Cl2 Sr2 Te1 (space group P-3m1, #164) | HLE16 | calculated electronic band gap 4.09 eV
UCoGa5 (space group P4/mmm), +1.5% biaxial strain in the (001) plane | LDA | calculated electronic band gap 0.00 eV; vs experiment: unstrained UCoGa5 (P4/mmm): band gap 0 eV (a metal, no gap)
Cd1 Cl1 I1 (space group P2_1/m, #11), uniaxial [001] strain of +3.6% | r2SCAN+D3(BJ) | strain energy per atom 4.473 meV atom⁻¹ | σ_uniaxial (tensile > 0) 1.324 GPa
Al1 As3 Ga4 P2 (space group Imm2, #44) | r2SCAN | CBM effective mass 0.18 m_e
B1 C1 Sc6 (space group P2/m, #10) | PBEsol | density of states within about 0.2 eV of the Fermi energy 1.168 states/eV per atom
americium diiodide (AmI2) (space group P2_1/c, #14) | PBEsol+U+SOC | maximum local spin moment 6.839 μ_B | max. abs. orbital moment on a single atom 0.150 μ_B
Cr1 Sn1 (space group P2_13, #198), lattice parameters set to CrGe values | PBEsol | average nearest-neighbor distance 2.433 Å | mean distance between the tin site and the 13 closest atoms 2.698 Å
Ga1 Li1 Ni1 Pt1 (space group F-43m, #216) | PBEsol | lowest zone-centre optic mode frequency (negative when imaginary) 150.2 cm⁻¹
Br4 Cu2 K1 Rb5 (space group C2/m, #12) | PET-MAD-S 1.6 (machine-learned potential) (remark: without LO-TO splitting) | highest phonon wavenumber at q = 0 (without LO–TO splitting) 107 cm⁻¹
Br1 Cl14 P3 (space group I4/m, #87) | HSE06 | a-axis lattice constant 9.031 Å | c lattice constant 12.58 Å | mass per unit volume 2.166 g/cm3 | average nearest-neighbor distance 2.111 Å | shortest P–neighbor distance in the first coordination shell 1.943 Å | maximum first-shell P–neighbour separation r_max 2.141 Å
Bi2 O6 Te1 (space group Cmce, #64), biaxially strained by -1% in the (100) plane | r2SCAN50 | calculated lowest direct bandgap 5.812 eV
VPtTe4 (space group P2/m) | LDA | heat of formation -0.21 eV atom⁻¹
elemental nitrogen (N) (space group C2/m, #12), under 1 GPa | DD-RSH-CAM | calculated electronic band gap 14.55 eV; vs experiment: N2 (Pa-3): optical gap 8.5 eV (film, 6 K, VUV absorption)
F6 Fe1 Rb1 (space group R-3m, #166) | MS-B86bl | heat of formation -2.04 eV atom⁻¹
C2 Cr3 N3 Ta2 (space group P3m1, #156), biaxially strained by -1.5% in the (0001) plane | r2SCAN | volume per atom 9.2 Å³ per atom
C5FeO5 (space group C2/c), at 6 GPa | r2SCAN+rVV10 | calculated lowest direct bandgap 3.668 eV
Al2 Cd4 Sr3 (space group C2/m, #12) | PET-OMat-S (machine-learned potential) | volume per atom 29.0 Å³ per atom
SnSi4C5 (space group R3m) | r2SCAN | CBM effective mass 0.33 m_e
Ag1 Ga3 Ir4 (space group P4/mmm, #123) | PBEsol | reflectance (589 nm) 51.15 % | n(589 nm) 3.271 | extinction coefficient at 589 nm 2.922 | n(193 nm) 2.380 | extinction coefficient at 193 nm 2.049
CsScMnCl6 (space group P312) | LDA | maximum local spin moment 4.473 μ_B
Ni3 O8 (space group R-3, #148) | r2SCAN | magnetization M 0.36 μB/atom
O1 Se2 Si1 Sr1 (space group P2_12_12_1, #19), lattice parameters set to SrGeOSe2 values | HSE06 | calculated lowest direct bandgap 4.276 eV
Co4 In3 Zn1 (space group P4/mmm, #123) | LDA (remark: doubtful: it includes the strain energy of another functional's geometry) | heat of formation 0.03 eV atom⁻¹
Cu2 Hf1 P2 (space group P-3m1, #164), biaxially strained by -1% in the (0001) plane | r2SCAN | volume per atom 15.0 Å³ per atom
In4 Sb1 (space group P-3m1, #164), lattice parameters set to In4Bi values | TM | density of states within about 0.2 eV of the Fermi energy 0.451 states/eV per atom
Se4 Sn1 Zn2 (space group I-42m, #121) | SevenNet-0 (machine-learned potential) | volume per atom 26.7 Å³ per atom
Ag1 Ca1 La1 Se3 (space group P2_1/m, #11) | PBEsol | heat of formation -1.49 eV atom⁻¹
Al4 N2 P1 Sb1 (space group Amm2, #38) | HSE06 | density of states within about 0.2 eV of the Fermi energy 0.167 states/eV per atom
copper germanium selenide (Cu2GeSe3) (space group Cmc2_1, #36) | N12-SX | calculated lowest direct bandgap 0.871 eV; vs experiment: Cu2GeSe3 (Imm2): band gap 0.78 eV
AgCu2In4 (space group R-3m) | r2SCAN | volume per atom 20.7 Å³ per atom
Sr2SnH8 (space group C2/m), -2% biaxial strain in the (001) plane | HSE06 | maximum first-shell H–neighbour separation r_max 2.422 Å | out-of-plane strain normal to (001) 1.033 %
LaYO3 (space group R-3), +1.5% biaxial strain in the (11-20) plane | DD-PBE0 | calculated electronic band gap 6.23 eV